With GGA-PBEsol, we obtain for Cd<sub>4</sub>HgTe<sub>5</sub> (R3m) (remark: without LO-TO splitting) a highest-frequency Γ mode without LO–TO splitting of 161 1/cm.

With GGA-PBEsol, we obtain for TiTaC<sub>2</sub> (P4/mmm) (keeping the VTaC<sub>2</sub> lattice) a wavenumber of the lowest-lying optical phonon at the Brillouin zone centre (negative if imaginary) of 255.1 1/cm.

With GGA-PBE, we obtain for PbGeO<sub>3</sub> (Pm-3m) (remark: doubtful) a DOS within ~0.2 eV of E<sub>F</sub> of 0.079 states/eV per atom.

Calculations on Li8GeO6 (P63cm) (+1.5% uniaxial strain along [1-100]) with r²SCAN yield a mean atomic volume of 9.3 A^3/atom. In the lab, unstrained Li8GeO6 (P63cm) shows a volume of 9.37 Å³/atom (diffraction).

Calculations on PtPdZn<sub>2</sub> (Pmmm) (+2% isotropic strain within the (001) plane) with GGA-PBEsol yield a mean atomic volume of 14.2 A^3/atom.

With GW (G0W0 from PBE), we obtain for AlLuO<sub>3</sub> (P3m1) (remark: doubtful) a computed E<sub>g</sub> (direct) of 1.841 eV.

Calculations on fergusonite YNbO<sub>4</sub> (-2.4% [100] uniaxial strain) with GGA-PBEsol yield a cell parameter a of 6.828 angstrom, a lattice parameter b of 10.96 angstrom, a cell length c of 5.026 angstrom, a D<sub>calc</sub> of 5.676 g cm⁻³, an average distance from each atom to its closest neighbor of 1.951 angstrom and a minimum first-shell distance around O of 1.852 angstrom. As measured, YNbO4 (C2/c) has a = 7.645, b = 10.999, c = 5.317 Å (structure refinement by Weitzel & Schröcke, on the paper's own axes). As measured, unstrained YNbO4 (β-fergusonite, C2/c) has a density of 5.57 g/cm³ (calculated from cell).

Calculations on InGaN2 (P3m1) (+1.2% biaxial strain in the (0001) plane) with GGA-PBEsol yield a cell parameter a of 3.394 angstrom, a cell length c of 10.92 angstrom, a D<sub>calc</sub> of 6.478 g cm⁻³, an average distance from each atom to its closest neighbor of 2.017 angstrom, a minimum first-shell distance around Ga of 1.928 angstrom and a longest Ga–X distance (X = first-shell neighbor) of 2.041 angstrom.

With PBE+D3(BJ), we obtain for VSnS<sub>4</sub> (P2/m) (+1.5% isotropic strain within the (100) plane) a mean atomic volume of 19.8 A^3/atom.

Calculations on Bi<sub>2</sub>S<sub>3</sub> (R-3m) with optB88-vdW yield a wavenumber of the lowest-lying optical phonon at the Brillouin zone centre (negative if imaginary) of 41.79 1/cm.

Calculations on TaP (P-6m2) (keeping the MoP lattice) with GGA-PBEsol yield an average distance from each atom to its closest neighbor of 2.439 angstrom and a mean distance d<sub>avg</sub> of the 6 nearest atoms from the Ta site of 2.439 angstrom.

With PET-OMat-S (machine-learned potential), we obtain for Ti2Ag (I4/mmm) (-1.5% uniaxial strain along [110]) a mean atomic volume of 17.3 A^3/atom.

With LDA, we obtain for Sn<sub>4</sub>SSe<sub>2</sub>Te (Pm) a directionally averaged hole effective mass (harmonic mean) of 0.253 m₀.

Calculations on altaite (PbTe) with vdW-DF-cx yield a mean atomic volume of 34.4 A^3/atom. In experiments on PbTe (Fm-3m), the volume is 33.60 Å³/atom (diffraction).

Calculations on CdHgS<sub>2</sub> (P3m1) with Stillinger-Weber (force field) yield a mean atomic volume of 25.0 A^3/atom.

With PET-OMAD-S (machine-learned potential), we obtain for PtMgPb (Imma) (remark: without LO-TO splitting) a highest-frequency Γ mode without LO–TO splitting of 298 1/cm.